GW (G0W0 from r²SCAN) gives mercurous iodide (space group I4/mmm, tetragonal) (-2% equibiaxial strain in (001)) a calculated lowest direct band-gap energy E_dir of 3.063 eV.
HSE06 predicts that FeSbSe (space group P21/c, monoclinic) (-2.4% equibiaxial strain in (001)) has a calculated lowest direct band-gap energy E_dir of 1.618 eV, a total energy per atom referenced to zero strain of 19.94 meV atom⁻¹ and an average in-plane stress (σ_xx + σ_yy)/2 (tensile > 0) of -7.867 GPa.
PBE0 gives HgIn4Sb4Se (space group R3m) a calculated lowest direct band-gap energy E_dir of 0.725 eV.
r²SCAN gives the scandium silver vanadium oxide ScAgV2O7 (space group C2, monoclinic) ([100] axis strained uniaxially by -2.4%) a calculated lowest direct band-gap energy E_dir of 2.130 eV.
DSH predicts that YLuH2O2S2 (space group Pm, monoclinic) (-1.2% equibiaxial strain in (001)) has a calculated lowest direct band-gap energy E_dir of 4.905 eV and a 50th-percentile optical transition energy of 8.820 eV.
In experiments on Sr3SiO (Pnma), the optical gap is 0.84 eV (from a Tauc plot for a direct gap, at room temperature, by diffuse reflectance, on a pressed powder). r²SCAN gives orthorhombic antiperovskite Sr3SiO (+2.4% equibiaxial strain in (001)) a calculated lowest direct band-gap energy E_dir of 0.634 eV.
r²SCAN gives CH4N2Se (space group P-421m, tetragonal) a calculated lowest direct band-gap energy E_dir of 3.918 eV.
N12-SX predicts that the barium uranium magnesium sulfide Ba2UMgS6 (space group Fm-3m, cubic) has a calculated lowest direct band-gap energy E_dir of 2.161 eV.
r²SCAN0 predicts that C6H6Br2As2O (space group P-1, triclinic) has a calculated lowest direct band-gap energy E_dir of 1.686 eV.
r²SCAN predicts that Ga4NP2As (space group Pmm2, orthorhombic) (at the lattice parameters of Al4NP2As) has a calculated lowest direct band-gap energy E_dir of 0.687 eV.
mBJ gives the copper indium gallium sulfide Cu2InGaS4 (space group I-42m, tetragonal) (at p = 3 GPa) a calculated lowest direct band-gap energy E_dir of 1.058 eV.
HSE06+D3 gives W3S2Se4 (space group P3m1, trigonal) ([11-20] axis strained uniaxially by +1.5%) a calculated lowest direct band-gap energy E_dir of 1.156 eV, a hole effective mass m_h* harmonically averaged over directions of 0.792 m₀, a total energy per atom referenced to zero strain of 2.413 meV atom⁻¹ and a uniaxial stress (+ tensile, − compressive) of 3.050 GPa.